At the PET-OMAD-S (machine-learned potential) level, tellurium (space group #152) (remark: without LO-TO splitting) shows a highest Γ-point phonon frequency of 132 cm^-1. In the lab, Te (P3121) shows a highest zone-centre phonon of 141 cm⁻¹ (Raman at room temperature).